DFT results

With PET-OMat-S (machine-learned potential), we obtain for Rb₂SnCl₆ in P3̄m1 a second-order elastic constant C11 of 22.16 GPa, a second-order elastic constant C12 of 7.02 GPa, a second-order elastic constant C13 of 0.46 GPa, a second-order elastic constant C33 of 5.46 GPa and a second-order elastic constant C44 of -0.45 GPa.

In the lab, unstrained RuAl (Pm-3m) shows a resistivity of 14.3 μΩ cm (polycrystal, 300 K, van der Pauw). Calculations on B2 RuAl (biaxially strained by +1% in the (110) plane) with GGA-PBEsol yield a resistivity ρ at 300 K of 7 μΩ-cm.

In experiments on TaPt3 (Pmmn), the volume is 15.39 Å³/atom (diffraction). With r²SCAN, we obtain for D022 TaPt₃ an atomic volume of 16 Å³/atom.

With GGA-PBEsol, we obtain for Li₂BaMg₂Si₂ in R3̄m a heat of formation of -0.3 eV per atom.

With GGA-PBEsol, we obtain for Hf3TiPd2 in P4mm an atomic volume of 18 Å³/atom.

With GGA-PBEsol, we obtain for Rb₄AuI₂Cl in P2/m a G_VRH of 5.85 GPa, an E_VRH of 15.09 GPa, a Poisson's ratio (Voigt–Reuss–Hill average) of 0.290, a polycrystalline longitudinal sound velocity of 2.221 km s⁻¹, a polycrystalline shear wave velocity of 1.208 km s⁻¹ and a Debye temperature (elastic) of 114.6 K.

With LDA, we obtain for Ta₃NbMo₃Pt in Pmmm (remark: doubtful: it includes the strain energy of another functional's geometry) a heat of formation of -0.3 eV per atom.

With r2SCAN+D4, we obtain for Ba₂CdIn in Fm3̄m an atomic volume of 38 Å³/atom.

Calculations on B₂NP in P4̄m2 (at 4 GPa) with GFN1-xTB (tight binding) yield a calculated bandgap of 2.8 eV.

Calculations on K₂PtS₂ in Cmc2₁ with GGA-PBEsol yield a G_VRH of 15.87 GPa, an E_VRH of 41.79 GPa, a max. Γ phonon freq. (computed cell) of 351.9 1/cm, a Poisson's ratio (Voigt–Reuss–Hill average) of 0.317, a polycrystalline longitudinal sound velocity of 3.584 km s⁻¹ and a polycrystalline shear wave velocity of 1.857 km s⁻¹.

Calculations on Cs₄AuAgAs₂ in C2/m with PET-MAD-S 1.6 (machine-learned potential) yield a G_VRH of 7.71 GPa, an E_VRH of 20.18 GPa, a Poisson's ratio (Voigt–Reuss–Hill average) of 0.308, a polycrystalline longitudinal sound velocity of 2.234 km s⁻¹, a polycrystalline shear wave velocity of 1.177 km s⁻¹ and a Debye temperature (elastic) of 117.8 K.

Calculations on MnFe₂Co in R3̄m with HISS yield a density of states within about 0.2 eV of the Fermi energy of 0.249 states/eV per atom, a spin polarization near the Fermi level of -11.06 % and a maximum local spin moment of 4.238 Bohr magnetons.